Calculations on SrTa2O6 (strontium metatantalate) [C2/m] (+0.5% biaxial strain parallel to (100)) with SevenNet-l3i5 (machine-learned potential) yield a V/N of 15.2 Å3/atom. In the lab, unstrained SrTa2O6 (Pnma) shows a volume of 13.12 Å³/atom (diffraction).